First-principles data

r2SCANh run on HfV2O6 (hafnium vanadium oxide) (C2/m) finished: band gap by r2SCANh = 2.20 eV, excess of the least direct gap over the band gap by r2SCANh = 0.05 eV
PBEsol+DMFT at 600 K with U = 3.5 eV run on hausmannite (trimanganese tetroxide), u: 3.5, double counting: following, bands: pbesol, kelvin: 600 finished: magnetic ions' share of the states at the poorer edge of the gap by DMFT, taken as 0 if there is no gap or a wide band sets it = 67 %
G₀W₀@HSE06 run on Sn5S6 (tin sulfide) (P-1), start: HSE06 finished: least direct gap by G0W0 from HSE06 = 1.71 eV, excess of the least direct gap over the band gap by G0W0 from HSE06 = 0.23 eV
r²SCAN run on Si2BP (I212121), (114) slab finished: surface energy = 1.6 J/m2
r²SCAN run on intermetallic NiRh6Ga5 (Immm), (100) slab finished: work function = 4.8 eV
PBEsol+DMFT at 600 K with a fixed double counting, paramagnetic run on intermetallic ZrMn2 (P63/mmc) finished: paramagnet's gap by DMFT = 0.0 eV, mass enhancement by DMFT = 3.49, electronic heat capacity coefficient γ by DMFT, per formula unit = 50.5 mJ/(mol K²), largest instantaneous local moment along one axis by DMFT = 2.83 μB, lasting local moment by DMFT = 2.01 μB
derived from our DFT code (r2SCAN) and from the RPA on formation and cohesion (on r2SCAN's orbitals) run on berlinite (aluminum orthophosphate) (P3121) finished: excess of the RPA's formation energy over the functional's = -0.01 eV per atom
r²SCAN run on Ca2CoRu3B4 (calcium cobalt ruthenium boride) (P-4m2) finished: calculated band gap = 0.0 eV
PBEsol+DMFT at 600 K, paramagnetic run on R-manganese dioxide finished: largest instantaneous local moment along one axis by DMFT = 3.12 μB, paramagnet's largest lasting local moment along one axis by DMFT = 2.92 μB, paramagnet's gap by DMFT = 1.9 eV; vs measured: MnO2 (β, P42/mnm): band gap 0.26 eV
AFQMC on cohesion (with the RPA's size correction) run on Mg3ZnS4 (magnesium zinc sulfide) (P-43m) finished: cohesive energy by AFQMC = 3.778 eV per atom, share of the cohesive energy that comes from correlation = 29 %
r²SCAN run on YTaSi (yttrium tantalum silicide) (P4/nmm) finished: bulk modulus = 112 GPa
r2SCAN+rVV10 run on cadmium diarsenide (I4122), (100) slab finished: surface energy = 0.7 J/m2
r2SCAN+rVV10 run on silicon monotelluride (Cmcm) finished: calculated band gap = 0.0 eV; vs measured: SiTe (amorphous): optical gap 1.24 eV (mobility edge to mobility edge transition, pump-probe reflectivity)
r²SCAN run on intermetallic PrMg2Ni (Cmcm) finished: formation energy = -0.2 eV/atom
r²SCAN run on Au (Fm-3m), (111) surface finished: surface energy = 0.9 J/m2; vs measured: Au (fcc, Fm-3m): mean surface energy 1.4 J/m²
derived from VASP (r2SCAN) and from the RPA on formation and cohesion (on r2SCAN's orbitals) run on D023 hafnium trialuminide finished: disagreement between the RPA's formation energy and the functional's = 0.04 eV per atom
r2SCAN, harmonic run on LaPt2Si2 (lanthanum platinum silicide) (P4/nmm) finished: lowest optical phonon at Γ (negative if imaginary) by r2SCAN = 56 cm⁻¹, highest phonon at Γ without the LO shift by r2SCAN = 342 cm⁻¹, lowest phonon among the waves that double the cell (negative if imaginary) by r2SCAN = 26 cm⁻¹, most imaginary phonon (negative, or 0 if there is none) by r2SCAN = -30 cm⁻¹, top of the phonon spectrum by r2SCAN = 351 cm⁻¹
a photovoltaic cell's simulation (drift-diffusion, with HSE06's gap and AMSET on r2SCAN's bands) run on Mg2Si2AsP3 (C2) finished: cell efficiency under the laser at 638 nm = 0.40 %, fill factor under the laser at 638 nm = 73 %, short-circuit current per watt under the laser at 638 nm = 4 mA/W, open-circuit voltage under the laser at 638 nm = 1.19 V
diffusion Monte Carlo on cohesion (with LDA's fixed nodes) run on magnesium orthosilicate (Cmc21) finished: cohesive energy by diffusion Monte Carlo = 5.62 eV per atom
r2SCAN+U run on V3O5 (P2/c) finished: largest atomic moment = 1.53 μB, magnetisation = 0.71 T, lead of parallel spins over the best other order = 9 meV per magnetic atom; vs measured: ordered moment 0.67 μB (for V, 1.5 K, neutron powder diffraction)
r²SCAN run on intermetallic CaFe6Ga6 (Immm) finished: bulk modulus = 111 GPa
r²SCAN run on intermetallic SrIr2Al3 (P6/mmm) finished: net magnetic moment = 0.0 μB/atom
r²SCAN run on intermetallic LaPt2 (Cmmm) finished: volume = 23 Å³/atom; vs measured: LaPt2 (Fd-3m): volume 19.63 Å³/atom (diffraction)
r2SCAN+DMFT at 600 K with a fixed double counting run on intermetallic TiGaAl (I41/amd) finished: magnetic ions' share of the states at the poorer edge of the gap by DMFT, taken as 0 if there is no gap or a wide band sets it = 0.00 %